Computed values

Mg7Zn (space group P-6m2) (+1% uniaxial strain along [1-100]) was studied in PBEsol, where its mean atomic volume equals 21 A^3/atom.

Within PBEsol, Sc2Fe2CoAl (space group C2/m, #12) is found to have a mean atomic volume of 14 A^3/atom.

Within PET-OMAD-S (machine-learned potential), Zn2In2GaGe (space group P1, #1) (remark: doubtful) is found to have a mean atomic volume of 20 A^3/atom.

Within LDA, Cu2SiSe3 (space group Cc, #9) is found to have a mean atomic volume of 20 A^3/atom.

RuPd4NiSi3 (space group Amm2, #38) was studied in N12, where its mean atomic volume equals 13 A^3/atom.

Within r2SCAN, Cd2Hg2SeTe3 (space group Fmm2, #42) is found to have a mean atomic volume of 34 A^3/atom.

Within HSE06, LaAsO4 (lanthanum arsenate) (space group I41/amd, #141) (-2% biaxial strain parallel to (001)) is found to have a mean atomic volume of 15 A^3/atom.

Within PET-OMat-S (machine-learned potential), La2Ru2CPb2 (space group C2/m, #12) (0.5 GPa) is found to have a mean atomic volume of 23 A^3/atom.

Within HSEsol, Ta2TiSi3C6 (space group P3m1, #156) is found to have a mean atomic volume of 12 A^3/atom.

Within PBEsol, Mg4La4Al3CdIn4 (space group P-43m, #215) is found to have a mean atomic volume of 25 A^3/atom.

Within LDA, AgSnGaF6 (space group P3) is found to have a mean atomic volume of 12 A^3/atom.

Al4SnGeTe2 (space group I-4, #82) ([110] axis strained uniaxially by -1.2%) was studied in PBEsol, where its mean atomic volume equals 28 A^3/atom.

Within rev-vdW-DF2, SnMo2S5Te (space group P3m1, #156) is found to have a mean atomic volume of 20 A^3/atom.

Within r2SCAN, Cu2GeS3 (copper germanium sulfide) (space group Imm2, #44) (+1.5% biaxial strain parallel to (100)) is found to have a mean atomic volume of 19 A^3/atom.

H4SnNI3 (space group R3, #146) was studied in LAK, where its mean atomic volume equals 29 A^3/atom.

Pt5Au (space group P4/mmm, #123) was studied in vdW-DF-cx, where its mean atomic volume equals 16 A^3/atom.

Within SevenNet-l3i5 (machine-learned potential), Ba2Bi2O5 (space group P21/c, #14) is found to have a mean atomic volume of 20 A^3/atom.

Within r²SCAN+D3(BJ), Sr2SnO4 (strontium orthostannate) (space group Fddd, #70) is found to have a mean atomic volume of 17 A^3/atom.

Hf5Co (space group Cmmm, #65) was studied in PBEsol, where its mean atomic volume equals 19 A^3/atom.

Co4Pt5Cd (space group P4/mmm, #123) was studied in r2SCAN, where its mean atomic volume equals 14 A^3/atom.

MgSc2O4 (space group Cmce) was studied in SevenNet-0+D3(BJ) (machine-learned potential), where its mean atomic volume equals 11 A^3/atom.

Within BEEF-vdW, Ga3BN3P (space group Cm, #8) (9 GPa) is found to have a mean atomic volume of 12 A^3/atom.

Within PET-OMAD-S+D3(BJ) (machine-learned potential), cinnabar (mercury sulfide) (2 GPa) is found to have a mean atomic volume of 21 A^3/atom. As measured, HgS (P3221) at ambient pressure has a volume of 23.55 Å³/atom (diffraction).

In2AsSb (space group Aem2) was studied in MACE-MPA-0 (machine-learned potential), where its mean atomic volume equals 33 A^3/atom.